DFT results

| Compound | Space group | System | measured | Method | Remark | Volume [Å³ per atom] |
|---|---|---|---|---|---|---|
| hcp rhodium metal | - | - | Rh (Fm-3m): volume = 13.75 Å³/atom (diffraction) | PBEsol | - | 14 |
| SrMg₂TeO₆ | R-3 | pressurized to 5 GPa | - | r²SCAN+D4 | - | 12 |
| Tl₂CdPbBr₆ | R3 | - | - | BLYP | - | 40 |
| CoBiS | Pmn21 | +0.75% biaxial strain in the (010) plane | - | SevenNet-l3i5 (machine-learned potential) | - | 19 |
| MgFe₂O₃ | C2/m | - | - | r2SCAN | not the ground state | 10 |
| Ga₄BP₄Sb | R3m | pressurized to 3 GPa | - | HSE12 | - | 19 |
| BaMgO₂ | P4/nmm | pressurized to 8 GPa | - | rigid-ion Morse (force field) | - | 14 |
| Cs₂PbCl₂At₂ | I4/mmm | -1% uniaxial strain parallel to [110] | - | BEEF-vdW | - | 49 |
| half-Heusler MgPtSb | F-43m | (110)-plane biaxial strain: +1% | - | LAK | - | 21 |
| CsNaK₄I₆ | C2/m | - | - | r2SCAN | - | 45 |
| RuAl₇ | P4/mmm | - | - | HSE06 | - | 15 |
| calcium iodide | P-62m | - | - | r2SCAN | - | 35 |
| CaLaPb₆ | Fm-3m | - | - | PBEsol | - | 29 |
| VP2 | C2/m | - | - | MACE-MPA-0 (machine-learned potential) | - | 14 |
| NbWSiC₃ | P3m1 | - | - | BEEF-vdW | - | 13 |
| RhPt3 | I4/mmm | - | - | r2SCAN | - | 15 |
| WTaMoRu | P4mm | - | - | PBEsol | - | 15 |
| Sc₃Zn₂Ge | P-3m1 | - | - | MS1 | - | 19 |
| MgScPt | Cmcm | -3% biaxial strain in the (001) plane | - | HSE06 | - | 18 |
| KRbSe | F-43m | - | - | HSE06 | - | 41 |
| D022 VPd3 | I4/mmm | -2% biaxial strain in the (001) plane | unstrained VPd3 (I4/mmm): volume = 14.34 Å³/atom (diffraction) | MACE-MPA-0 (machine-learned potential) | - | 15 |
| LaAuO₂ | P6₃/mmc | - | - | PBEsol | - | 19 |
| Ca₂Ti₂SnSiO₁₀ | C2 | (010)-plane biaxial strain: +2.25% | - | r²SCAN+D3(BJ) | - | 13 |
| ThCr2Si2-type SrCo₂Si₂ | - | (001)-plane biaxial strain: +1% | - | SOGGA | - | 16 |